First-principles data

MoReS3Se [Pmm2], +1.6% uniaxial strain along [010]
functional: optB88-vdW
density of states N(E) averaged over approximately E<sub>F</sub> ± 0.4 eV: 0.439 states/eV per atom

NaAlTe<sub>2</sub> [I4/mcm, no. 140]
functional: DFT-LDA
average volume per atom: 27 Å^3/atom

Cd2SeSO8 [Amm2], +0.8% biaxial strain in the (001) plane
functional: GGA-PBE
electron band mass: 0.41 m_0

tetragonal NaLiMnF4 [P4_122, tetragonal]
functional: PBE+U
a-axis lattice constant: 6.367 Å
unit-cell parameter c: 8.952 Å

L12 Pt3Sn [Pm-3m]
functional: PET-OMat-S (machine-learned potential)
B<sub>0</sub>: 195 GPa

ZrWO<sub>5</sub> [Pmn2<sub>1</sub>, no. 31]
functional: TPSS
remark: doubtful: it includes the strain energy of another functional's geometry
enthalpy of formation: -2.6 eV atom⁻¹

GeSSe [C2, no. 5], ordered, space group C2
functional: GGA-PBE
orientationally averaged effective hole mass (harmonic average): 0.545 m_0

HfZr<sub>3</sub>S<sub>8</sub> [C2/m, no. 12]
functional: GGA-PBE
average volume per atom: 20 Å^3/atom

TaP [P-6m2, no. 187], +1.2% (0001) biaxial strain
functional: r²SCAN
average volume per atom: 16 Å^3/atom

NaSbTe<sub>2</sub> [P3m1, no. 156]
functional: GGA-PBEsol
enthalpy of formation: -0.3 eV atom⁻¹

GaYP2 [P3m1]
functional: GGA-PBE
average volume per atom: 26 Å^3/atom

matlockite-type SrFBr, shear strain of +1.8% between the [001] and [110] directions
functional: GGA-PBEsol
static k value: 9

PbSiGe<sub>2</sub> [P-4m2, no. 115], shear strain of +1.5% between the [100] and [001] directions
functional: rSCAN
density of states N(E) averaged over approximately E<sub>F</sub> ± 0.2 eV: 0.055 states/eV per atom

HFeSe<sub>2</sub> [Pnnm, no. 58], +2.4% (001) biaxial strain
functional: PW91
density of states N(E) averaged over approximately E<sub>F</sub> ± 0.2 eV: 0.548 states/eV per atom
spin polarisation in the vicinity of the Fermi level: -30.41 %
highest spin magnetic moment among all atomic sites: 1.044 μB

TiSi2O6 [C222], on the lattice of SnSi2O6
functional: RPBE
calculated energy gap: 3.9 eV

WN [P6<sub>3</sub>mc, no. 186]
functional: r²SCAN
average volume per atom: 12 Å^3/atom
lab value: WN (P-6m2): volume 10.23 Å³/atom (diffraction)

WMoS<sub>2</sub>Se<sub>2</sub> [P3m1, no. 156], -3.6% biaxial strain parallel to (0001), zero out-of-plane strain
functional: optB88-vdW
remark: doubtful: the gap is so narrow that the bands may be inverted
orientationally averaged effective hole mass (harmonic average): 0.858 m_0

MgNiO<sub>2</sub> [P3m1, no. 156]
functional: AM05
orientationally averaged effective hole mass (harmonic average): 1.612 m_0
highest spin magnetic moment among all atomic sites: 1.553 μB

cubic Na<sub>2</sub>MoO<sub>4</sub>
functional: PBE0@PBE
calculated smallest valence-to-conduction band gap at the same k-point: 6.939 eV
lab value: optical gap 4.57 eV (absorption edge from [F(R)hv]^2 plot, UV-Vis diffuse reflectance)

Zr<sub>4</sub>NbN<sub>5</sub> [R-3m, no. 166]
functional: GGA-PBE
remark: doubtful: it includes the strain energy of another functional's geometry
enthalpy of formation: -1.6 eV atom⁻¹

ZrPtSe4 [P2/m]
functional: r²SCAN+rVV10
wavenumber of the lowest-lying optical phonon at the Brillouin zone centre (negative if imaginary): -104.7 1/cm

WS<sub>2</sub> [P6<sub>3</sub>/mmc, no. 194], under uniaxial strain of +1% in the [11-20] direction
functional: RPBE
remark: doubtful: it includes the strain energy of another functional's geometry
total energy per atom referenced to zero strain: -3.498 meV/atom

Be2SnSiN4 [Ama2]
functional: DFT-LDA
remark: doubtful
electron band mass: 0.41 m_0

WMoP2As2 [Cm], -1% biaxial strain in the (100) plane
functional: PET-OMAD-S (machine-learned potential)
total energy per atom referenced to zero strain: 3.632 meV/atom
mean in-plane stress (negative in compression): -3.628 GPa

In4Te [P-421c]
functional: r²SCAN
calculated energy gap: 0.0 eV

Pb<sub>6</sub>Sn<sub>2</sub>Se<sub>7</sub>Te [Pm, no. 6]
functional: GGA-PBEsol
average volume per atom: 28 Å^3/atom

delafossite ScCuO<sub>2</sub> [R-3m, no. 166], pressure: 4.5 GPa
functional: DFT-LDA
electron band mass: 0.62 m_0

AgCoO<sub>2</sub> [R-3m, no. 166], shear strain of +1.5% between the [0001] and [11-20] directions
functional: HSE
remark: doubtful: the step to a band edge, which was taken from another method's bands, may not hold here
calculated energy gap: 2.7 eV

Ir<sub>2</sub>CoNi<sub>5</sub>Si<sub>8</sub> [Pm, no. 6], +4.5% (001) biaxial strain
functional: GFN1-xTB (tight binding)
remark: doubtful: it relaxed to a cell whose proportions differ from the given one's by over 8%
total energy per atom referenced to zero strain: 29.13 meV/atom
mean in-plane stress (negative in compression): 6.658 GPa

Pb<sub>4</sub>S<sub>3</sub>Se [Cmmm, no. 65], +3% biaxial strain parallel to (001), zero out-of-plane strain
functional: PET-OMat-S (machine-learned potential)
total energy per atom referenced to zero strain: 17.01 meV/atom
mean in-plane stress (negative in compression): 3.041 GPa

Zr2PbSiO8 [I-4]
functional: HSE
calculated energy gap: 3.5 eV

PdAuSn<sub>2</sub> [P-3m1, no. 164], under uniaxial strain of +1.5% in the [0001] direction
functional: PET-OMat-S (machine-learned potential)
total energy per atom referenced to zero strain: 0.835 meV/atom
longitudinal stress in uniaxial tension (+) or compression (−): 0.701 GPa